First-principles data

r²SCAN gives the (311) facet of Al5AgS8 in F-43m a surface energy σ of 0.51 J m-2.

r²SCAN gives the (130) facet of Nb2LiO5 in Cmcm a surface energy σ of 0.95 J m-2.

r²SCAN predicts that Sc3P2 in Pnma has an atomic volume of 18.9 Å^3/atom.

r²SCAN predicts that the (115) facet of Fe4Mn in Fmmm has a surface energy σ of 2.21 J m-2.

r²SCAN predicts that Pd4Co in I4/mmm has an E_f of -0.02 eV atom⁻¹.

r²SCAN predicts that OsTiGe in Ima2 has a volumetric mass density of 11.49 g/cm³, an energy relative to competing phases of -39 meV per atom, an energy of cohesion of 6.14 eV atom⁻¹ and an electronic density of states at the Fermi level N(EF) of 0.27 per eV per atom.

the RPA on the volume (on PBEsol's orbitals) predicts that BiNaO2 in C2/c has a RPA equilibrium volume of 15.41 Å^3/atom. In experiments on BiNaO2 (C2/c), the volume is 15.60 Å³/atom (diffraction).

r2SCAN+rVV10 gives Bi5Ti3K in P6/mmm an energy liberated on incorporation of F2 of 9.81 eV per molecule.

r2SCAN+rVV10 predicts that In2TeS2 in R3m has an atomic volume of 27.2 Å^3/atom.

PBEsol+DMFT at 600 K with a fixed double counting predicts that MnCaGe in P4/nmm has a magnetic-ion share of the DMFT DOS at the gap edge where that share is smaller (0 if gapless or if a wide band sets the gap) of 0.00 % and a mean long-time local moment on manganese in dynamical mean-field theory of 3.52 μ_B.

r²SCAN predicts that the (130) surface of CaTi2O4 in Cmcm has a work function of 1.61 eV.

r²SCAN gives the (012) facet of ZnGeAsP in I212121 a surface energy σ of 0.82 J m-2.

optB86b-vdW gives InGeSe in R-3m a vacuum level offset ΔE_vac between the two sides of an isolated layer of 0.00 eV.

HSE06 predicts that K3BrCl2 in P-3m1 has a calculated minimum direct energy gap of 5.80 eV.

r²SCAN gives ZrSrO3 in Pnma an E_f of -3.59 eV atom⁻¹. When it is measured, the formation enthalpy is -1767.3 kJ/mol (298 K).

HSE06 gives AlInCu2Se4 in I-4 an atomic volume of 23.4 Å^3/atom.